DFT results

When BaCaZr₂O₆ (Imm2, no. 44) is calculated with DFT-HSE06, the calculated VBM–CBM gap is 5.25 eV.
When corundum-type Mg₄Ta₂O₉ is calculated with DFT-HSE06, the calculated VBM–CBM gap is 5.97 eV.
We ran DFT-HSE06 on Cs₂KSbBr₆ (Fm3̄m, no. 225) and found that its calculated VBM–CBM gap is 3.60 eV.
When Y₂Zr₈O₁₉ (P4̄m2, no. 115) is calculated with DFT-HSE06, the calculated VBM–CBM gap is 3.67 eV. When Zr0.8Y0.2O1.9 (alloy, Fm-3m) is measured, the optical gap is 6.0 eV (direct allowed transition fit; aerosol-assisted CVD film, Tauc plot).
We ran DFT-HSE06 on Ho3Ga5O12 (Ia-3d) (remark: 4f levels left out) and found that its calculated VBM–CBM gap is 5.31 eV.
We ran DFT-HSE06 on NaZnAs (P4/nmm) and found that its calculated VBM–CBM gap is 1.28 eV.
When MgNb2O6 (Pbcn) is calculated with DFT-HSE06, the calculated VBM–CBM gap is 5.30 eV. Experiment gives it an optical gap of 4.2 eV (single crystal, 15 K, optical absorption edge).
When CdAlSbTe (R3m, no. 160) is calculated with DFT-r2SCAN, the calculated VBM–CBM gap is 0.00 eV.
When Hf3WN4 (Pm-3m) (no spin) is calculated with DFT-r2SCAN, the calculated VBM–CBM gap is 0.00 eV.
We ran DFT-HSE06 on CaMo₂O₄ (I4̄m2, no. 119) and found that its calculated VBM–CBM gap is 2.18 eV.
When Mg₂Cd₃TeS₄ (I4̄m2, no. 119) is calculated with DFT-r2SCAN, the calculated VBM–CBM gap is 1.34 eV.
We ran DFT-HSE06 on Li₂Al₂SiO₆ (C222, no. 21) and found that its calculated VBM–CBM gap is 6.41 eV.